1. HgHf2Ti (P4/mmm), on the lattice of MgHf2Ti: PET-MAD-S 1.6 (machine-learned potential) minimum optical phonon frequency ω_min at the Γ point (imaginary modes negative) 62.11 cm-1
2. Ag2InGaSeTe3 (P1): DFT-PBEsol minimum optical phonon frequency ω_min at the Γ point (imaginary modes negative) 28.79 cm-1
3. In5P3Sb2 (R3m): DFT-PBEsol minimum optical phonon frequency ω_min at the Γ point (imaginary modes negative) 25.79 cm-1, average lattice thermal conductivity at room temperature 9.003 W/(m K), κ_lat ⊥ c at room temperature 10.39 W/(m K), mean phonon thermal conductivity κph at room temperature, excluding phonon-isotope scattering 9.030 W/(m K)
4. 2H-MoTe2: optB88-vdW minimum optical phonon frequency ω_min at the Γ point (imaginary modes negative) 20.21 cm-1
5. B2AsN (P-4m2), at p = 4 GPa: DFT-r2SCAN minimum optical phonon frequency ω_min at the Γ point (imaginary modes negative) 325.3 cm-1
6. AuNiIn (F-43m), constrained to the AuAgIn lattice: DFT-PBEsol minimum optical phonon frequency ω_min at the Γ point (imaginary modes negative) 61.14 cm-1
7. SrRuRhSi2 (I-4m2): PET-OMat-S (machine-learned potential) minimum optical phonon frequency ω_min at the Γ point (imaginary modes negative) 127.4 cm-1
8. Al2Se2Te (Immm): DFT-HSE06 minimum optical phonon frequency ω_min at the Γ point (imaginary modes negative) 29.49 cm-1
9. LaPdAl (P-6m2): DFT-HSE06 minimum optical phonon frequency ω_min at the Γ point (imaginary modes negative) 95.33 cm-1
10. Na2LiRhH6 (P-3m1), +1.6% biaxial strain in (0001), no Poisson relaxation: PET-MAD-S 1.6 (machine-learned potential) minimum optical phonon frequency ω_min at the Γ point (imaginary modes negative) -175.5 cm-1
11. Mg3PtSi3Ge2 (P-62m): PET-OMAD-S (machine-learned potential) minimum optical phonon frequency ω_min at the Γ point (imaginary modes negative) 37.07 cm-1
12. CoPd3 (P4/mmm), (001) in-plane biaxial strain of +2%: DFT-PBEsol minimum optical phonon frequency ω_min at the Γ point (imaginary modes negative) 117.7 cm-1
13. TaW2MoAs4 (Amm2): DFT-PBEsol minimum optical phonon frequency ω_min at the Γ point (imaginary modes negative) 75.61 cm-1, dimensionless electron–phonon coupling λel-ph 0.277, average distance an electron travels between collisions at room temperature 7.587 nm
14. GaAlN2 (Cm): DFT-r2SCAN minimum optical phonon frequency ω_min at the Γ point (imaginary modes negative) 159.4 cm-1, average ε∞ 4.759, long-wavelength refractive index n∞ averaged over polarisation directions 2.182 [experiment: Al0.5Ga0.5N (alloy, P63mc): electronic permittivity 4.4 (film, in the basal plane, infrared ellipsometry)]
15. BaO (P6_3mc): DFT-PBEsol minimum optical phonon frequency ω_min at the Γ point (imaginary modes negative) 40.54 cm-1, average ε∞ 3.981, long-wavelength refractive index n∞ averaged over polarisation directions 1.995, ne − no 0.050 [experiment: BaO (Fm-3m): electronic permittivity 3.83; BaO (rock-salt, Fm-3m): refractive index 1.98 (at 589 nm)]
16. Sc2InGaN4 (Cmmm): DFT-PBEsol minimum optical phonon frequency ω_min at the Γ point (imaginary modes negative) 90.74 cm-1
17. BaAu2Sn2 (I4/mmm), +1.5% shear, axes [110] and [001]: DFT-r2SCAN minimum optical phonon frequency ω_min at the Γ point (imaginary modes negative) 42.45 cm-1
18. PdCu4 (I4/m), uniaxial ε_[001] = +2.25%, ε⊥ = 0: DFT-PBEsol minimum optical phonon frequency ω_min at the Γ point (imaginary modes negative) 143.3 cm-1
19. MgYSn2 (P4/mmm): DFT-PBEsol minimum optical phonon frequency ω_min at the Γ point (imaginary modes negative) 85.81 cm-1, ρph(300 K) in the ab plane 14.76 uOhm cm, c-axis resistivity due to electron-phonon scattering at room temperature 22.30 uOhm cm, dimensionless electron–phonon coupling λel-ph 0.579, average distance an electron travels between collisions at room temperature 7.081 nm
20. Mn2Ru4Al3In3 (I4/mmm), constrained to the Mn2Fe4Al3In3 lattice: MACE-MPA-0 (machine-learned potential) (remark: doubtful: it relaxed to a cell whose proportions differ from the given one's by over 8%) minimum optical phonon frequency ω_min at the Γ point (imaginary modes negative) 78.57 cm-1
21. Ag3Ga (Pm-3m), -0.8% biaxial strain in the (111) plane: DFT-r2SCAN minimum optical phonon frequency ω_min at the Γ point (imaginary modes negative) 83.56 cm-1
22. TiGaSi (Cmcm), uniaxial strain ε = -0.8% along [010]: DFT-PBEsol minimum optical phonon frequency ω_min at the Γ point (imaginary modes negative) 110.5 cm-1
23. Au2BrI (P-42_1m), uniaxial strain ε = -1% along [110]: PET-MAD-S 1.6+D3(BJ) (machine-learned potential) minimum optical phonon frequency ω_min at the Γ point (imaginary modes negative) 20.76 cm-1
24. AuSn2 (Pnnm), +4.5% biaxial strain in the (010) plane: DFT-r2SCAN minimum optical phonon frequency ω_min at the Γ point (imaginary modes negative) 39.87 cm-1